Computed values

[DFT (LDA)] cobalt iodide CoI3 (space group R-3), at 6 GPa: V/N = 24.3 A^3/atom
[B1WC] ZnGaAlS2O2 (space group C2), +1% biaxial strain in the (001) plane: calculated band gap = 2.58 eV
[DFT (PBEsol)] AgCaAsO4 (space group I-4): ΔHf = -1.53 eV per atom
[DFT (PBEsol)] intermetallic CaHfPt2 (space group P4/mmm): near-Fermi-level density of states (DOS, window half-width ≈ 0.2 eV) = 0.529 states/eV per atom, average band velocity magnitude at EF = 5.708 10⁵ m/s, G_VRH = 42.27 GPa, polycrystalline Young's modulus (Hill) = 112.2 GPa, elastic constant C11 = 163.8 GPa, elastic constant C12 = 97.86 GPa
[r²SCAN+SOC] cesium potassium silver antimonide Cs3K2AgSb2 (space group R-3m), -3% biaxial strain in the (0001) plane: calculated minimum vertical band gap = 1.689 eV
[hybrid DFT (HSE06)] Sr2HfPtO6 (space group C2/m), +1.5% biaxial strain in the (001) plane: calculated minimum vertical band gap = 3.479 eV
[DFT (PBEsol)] zinc tin oxide Zn2SnO4 (space group I-42d): V/N = 12.5 A^3/atom
[hybrid DFT (HSE06)] intermetallic Pd4SnBi (space group F-43m) (remark: without LO-TO splitting): highest Γ-point phonon frequency = 277 1/cm
[WC] TaRhNiAu (space group I-4m2): ΔHf = -0.32 eV per atom
[DFT (PBEsol)] K2Li2SeTe (space group P4mm): bulk modulus B0 = 24 GPa
[DFT (r2SCAN)] lanthanum zirconium germanide LaZrGe (space group Fmmm): V/N = 25.5 A^3/atom
[PBEsol+SOC] FeO (space group Cmcm): net magnetization = 0.00 μB/atom
[hybrid DFT (HSE06)] intermetallic Co5Ni (space group P4/mmm) (remark: doubtful: the run may have ended in a false, metastable or unconverged electronic or spin state): minimum optical phonon frequency ω_min at the Γ point (imaginary modes negative) = 98.55 1/cm
[DFT (PBEsol)] Ga2Al4P3As3 (space group Pmm2) (remark: doubtful): electron effective mass m* = 0.33 m0
[DFT (LDA)] Ni3Sb (space group I4/mmm): near-Fermi-level density of states (DOS, window half-width ≈ 0.4 eV) = 0.776 states/eV per atom
[hybrid DFT (HSE06)] palladium copper antimonide PdCuSb2 (space group P-3m1), on the lattice of PdAuSb2: near-Fermi-level density of states (DOS, window half-width ≈ 0.2 eV) = 0.341 states/eV per atom, average band velocity magnitude at EF = 7.964 10⁵ m/s
[HISS+SOC] CdZrPbO5 (space group P-1): calculated band gap = 3.44 eV
[HSEsol] intermetallic Ti6ZnAl (space group Pm-3): V/N = 15.8 A^3/atom
[MACE-MPA-0 (machine-learned potential)] LaOBr (space group P4/nmm): V/N = 21.3 A^3/atom; vs observed: volume = 21.31 Å³/atom (diffraction)
[MS0] ThTeF2 (space group Pmmn): ΔHf = -2.99 eV per atom
[RS-DDH] calcium tungsten oxide CaWO4 (space group I41/a), +1% uniaxial strain along [001]: calculated minimum vertical band gap = 6.736 eV
[SevenNet-0 (machine-learned potential)] MgAl2GeN4 (space group I-42m), +3% biaxial strain in the (100) plane, other dimensions held: strain energy = 22.65 meV atom⁻¹, mean in-plane stress σ∥ (positive = tensile) = 10.14 GPa
[DFT (PBEsol)] barium lead oxide BaPbO3 (space group Imma): unit-cell edge length a = 6.022 Å, lattice constant b = 8.513 Å, unit cell dimension c = 6.112 Å, volumetric mass density = 8.322 g/cm³, average nearest-neighbor distance = 2.270 Å, average distance from Pb to its 6 nearest neighbors = 2.176 Å; vs observed: a = 6.02, b = 6.063, c = 8.501 Å (orthorhombic distorted perovskite, ceramic, 300 K, Ibmm setting, X-ray powder diffraction, on the paper's own axes); BaPbO3 (perovskite, Pm-3m): density = 8.3 g/cm³
[hybrid DFT (HSE06)] PbSi4C5 (space group R3m): calculated minimum vertical band gap = 1.992 eV
[HISS+SOC] ordered BaSe0.25Te0.75 (space group Pmmm), at 3 GPa: calculated band gap = 2.14 eV
[DFT (r2SCAN)] cesium zinc thallium fluoride CsZnTlF4 (space group I4mm): harmonic mean of the directional hole effective masses = 1.666 m0
[hybrid DFT (HSE06)] Ta2GeB (space group P63/mmc): near-Fermi-level density of states (DOS, window half-width ≈ 0.2 eV) = 0.380 states/eV per atom
[HISS] TlInZnSiTe4 (space group I222), +0.5% uniaxial strain along [100]: calculated minimum vertical band gap = 0.696 eV, strain energy = 0.145 meV atom⁻¹, uniaxial stress (+ tensile, − compressive) = 0.297 GPa
[r²SCAN+D3(BJ)-ATM] intermetallic LaTi2Zn (space group P4/mmm) (remark: doubtful): near-Fermi-level density of states (DOS, window half-width ≈ 0.2 eV) = 0.759 states/eV per atom
[DFT (r2SCAN)] Ba2SiO4 (space group Fddd): unit-cell edge length a = 6.718 Å, lattice constant b = 10.59 Å, unit cell dimension c = 13.75 Å, volumetric mass density = 4.978 g/cm³, average nearest-neighbor distance = 1.938 Å; vs observed: Ba2SiO4 (Pnma): density = 5.48 g/cm³ (Eu2+-activated phosphor)
[hybrid DFT (HSE06)] molybdenum sulfide MoS3 (space group Imma): calculated band gap = 0.00 eV
[hybrid DFT (HSE06)] Fe2CrCSn (space group P4/mmm), +3% uniaxial strain along [001]: calculated band gap = 0.00 eV